Calculated properties

r²SCAN predicts that Na26Nb7O32Sc in P1, no. 1 has a cell volume per atom of 12 Å³/atom.
r²SCANh predicts that magnesium antimonide in P-3m1, no. 164 has a cell volume per atom of 26 Å³/atom. In experiments on it, the volume is 26.18 Å³/atom (diffraction).